Computed values

HSE06 gives a slab model of the (001) surface of lead fluoride (PbF2) (~8 Å thick, outermost Pb replaced by Sr) a computed band gap of 5.90 eV.

HSE06@PBE predicts that the (11-20) surface of wurtzite gallium arsenide (12.0 Å thick film) has a computed band gap of 1.71 eV. When bulk GaAs (zincblende, F-43m) is measured, the band gap is 1.42 eV (300 K, spectroscopic ellipsometry).

PBEsol gives the (010) surface of VGeO4 (space group Cmmm) (12.9 Å film) a computed band gap of 0.00 eV.

HSE06@PBE gives the (001) surface of reidite-type hafnium silicate (10.5 Å thick film) a computed band gap of 6.55 eV. In the lab, bulk HfSiO4 (amorphous) shows a band gap of 6.0 eV.

HSE06 gives the (010) surface of ordered Mg0.8Cd0.2O (space group Immm, no. 71) (8.8 Å thick film) a computed band gap of 3.50 eV.

HSE06@PBE predicts that ordered Sn0.5Si0.5O2 (space group P21, no. 4) has a computed band gap of 4.25 eV.

HSE06 predicts that the (110) surface of c-boron phosphide (6.4 Å thick film) has a computed band gap of 1.45 eV. As measured, bulk BP (zinc blende, F-43m) has a band gap of 2.0 eV.

HSEsol gives the (010) surface of ordered Ge0.5Si0.5O2 (space group Cmmm, no. 65) (6.2 Å thick film) a computed band gap of 3.97 eV.